Computed values

## lutetium tungsten oxide LuWO4 (Cmmm)
TM results
N(E) within ~0.2 eV of EF: 0.446 states/eV per atom

## lead cadmium tin selenide PbCdSnSe3 (P3m1)
HSE06 results
elastic stiffness coefficient c13: 41.69 GPa
elastic stiffness coefficient c33: 79.76 GPa
elastic stiffness coefficient c44: 21.43 GPa
Hill-averaged Poisson ratio: 0.336
aggregate compressional wave velocity VP: 3.441 km s⁻¹
polycrystalline transverse sound velocity: 1.710 km s⁻¹

## Ta-Cu-Ga compound TaCuGa2 (P4/mmm)
r2SCAN+D3(BJ)-ATM results
formation enthalpy: -0.21 eV per atom

## SrSi2-type BaSi2, (001) biaxial strain, ε = -2.4%
PBEsol results
remark: without LO-TO splitting
highest Γ-point phonon frequency: 390 1/cm
lab value: BaSi2 (orthorhombic, Pnma): highest zone-centre phonon = 486 cm⁻¹ (film, Raman microscopy)

## indium tantalum oxide InTaO4 (Cmmm)
r2SCAN results
Debye temperature from elastic wave velocities: 469.8 K

## BaAg2SiSe4 (I222)
SevenNet-0 (machine-learned potential) results
formation enthalpy: -0.82 eV per atom

## vanadium aluminum antimonide V6AlSb (Pm-3)
r2SCAN results
N(E) within ~0.2 eV of EF: 1.542 states/eV per atom

## AgAlSiSe4 (I-4)
LDA results
hole effective mass mh* harmonically averaged over directions: 0.995 m0

## AgCu2SbTe4 (I-42m)
SevenNet-l3i5 (machine-learned potential) results
formation enthalpy: -0.08 eV per atom

## indium gallium aluminum arsenide In2GaAlAs4 (R3m)
HSE06 results
volume: 25.6 A^3/atom

## cubic Cu3N
SOGGA11 results
volume: 14.2 A^3/atom
lab value: volume = 13.87 Å³/atom (diffraction)

## Zr5Zn (P4/mmm)
PBEsol results
formation enthalpy: -0.08 eV per atom

## In6NP2As3 (P3m1), (0001) biaxial strain, ε = +1%
GFN1-xTB (tight binding) results
strain energy Es: 1.384 meV per atom
average in-plane stress (tensile positive): 0.917 GPa

## V-Ag compound V5Ag (Cmmm)
PET-MAD-S 1.6 (machine-learned potential) results
lowest zone-centre optic mode frequency (negative when imaginary): 99.01 1/cm

## ordered Ge0.75Sn0.25 (P-6m2)
r2SCAN+SOC results
computed electronic band gap: 0.00 eV

## In5PAs3Sb (R3m)
PET-OMat-S (machine-learned potential) results
formation enthalpy: -0.19 eV per atom